## Al3As2Sb (space group I-4m2), at the lattice parameters of Ga3As2Sb
DFT-LDA results
remark: without LO-TO splitting
highest zone-center phonon: 378 cm-1

## O3Tc (space group Pm-3m)
DFT (PBE) results
remark: without LO-TO splitting
highest zone-center phonon: 620 cm-1

## Ag2MgC2O6 (space group R-3)
DFT (PBEsol) results
remark: without LO-TO splitting
highest zone-center phonon: 1385 cm-1

## CdI3Tl (space group Cmcm)
PET-MAD-S 1.6 (machine-learned potential) results
remark: without LO-TO splitting
highest zone-center phonon: 114 cm-1

## Nb3Mo3Co7 (space group R3m)
MACE-MPA-0 (machine-learned potential) results
remark: without LO-TO splitting
highest zone-center phonon: 267 cm-1

## MoSeTe, nanosheet, both in-plane lattice constants changed by +1%
DFT (PBEsol) results
remark: without LO-TO splitting
highest zone-center phonon: 324 cm-1

## AlI4Li (space group P-4m2)
PBE+D3(BJ) results
remark: without LO-TO splitting
highest zone-center phonon: 323 cm-1

## MoRuSi (space group F-43m)
MACE-MPA-0 (machine-learned potential) results
remark: without LO-TO splitting
highest zone-center phonon: 281 cm-1

## Al2O5Zn2 (space group P63/mmc)
SevenNet-0 (machine-learned potential) results
remark: without LO-TO splitting
highest zone-center phonon: 692 cm-1

## BaO6SrTi2 (space group Cm)
MACE-MPA-0+D3(BJ) (machine-learned potential) results
remark: without LO-TO splitting
highest zone-center phonon: 751 cm-1

## skutterudite FeSb3
DFT (PBE) results
remark: without LO-TO splitting
highest zone-center phonon: 258 cm-1

## zinc-blende GaAs (space group F-43m)
DFT (PBEsol) results
remark: without LO-TO splitting
highest zone-center phonon: 263 cm-1
measured: highest zone-centre phonon 268.2 cm⁻¹ (far-infrared ellipsometry)